Computed values

| Crystal | Symmetry | Case | Method | Remark | Volume [Å³/atom] | measured |
|---|---|---|---|---|---|---|
| SrMg6In2 | P4/mmm | - | DFT-r2SCAN | - | 25.7 | - |
| Ti4Co7Ni | P2/m | - | PET-OMat-S (machine-learned potential) | - | 12.3 | - |
| Ga3VO7 | R3m | under biaxial strain of +1% in the (11-20) plane | PET-OMat-S (machine-learned potential) | - | 12.6 | - |
| TiAg | P-6m2 | 3 + 3 superlattice | DFT-PBEsol | - | 16.7 | TiAg (P4/mmm): volume = 17.17 Å³/atom (diffraction) |
| BaSrAuBi | F-43m | - | PET-OMAD-S (machine-learned potential) | - | 32.5 | - |
| BaAuO4 | P-1 | - | DFT-PBEsol | doubtful: it relaxed to a cell whose proportions differ from the given one's by over 8% | 15.8 | - |
| BaSrBiSbO6 | Cm | - | DFT-HSE06 | - | 15.2 | - |
| Na2WOCl5 | I4mm | - | DFT-HSE06 | - | 27.8 | - |
| Ca2Tl3Al | Cm | - | DFT-PBEsol | - | 26.4 | - |
| CuInSn | F-43m | - | DFT-r2SCAN | - | 21.3 | - |
| Zr3SiSe | Cmcm | - | MACE-MPA-0 (machine-learned potential) | - | 20.5 | - |
| Cs4Cu3Ag | Pmm2 | under biaxial strain of +2% in the (001) plane | BEEF-vdW | - | 45.5 | - |
| AgBSe2 | I-42d | - | DFT-r2SCAN | - | 19.1 | - |
| PdBi2 | Pa-3 | - | DFT-PBEsol | - | 25.2 | PdBi2 (I4/mmm): volume = 24.46 Å³/atom (diffraction) |
| Ta2NbIr | P4/mmm | - | r²SCAN+SOC | - | 16.8 | - |
| Y3C2 | R-3m | - | r²SCAN+rVV10 | - | 21.2 | - |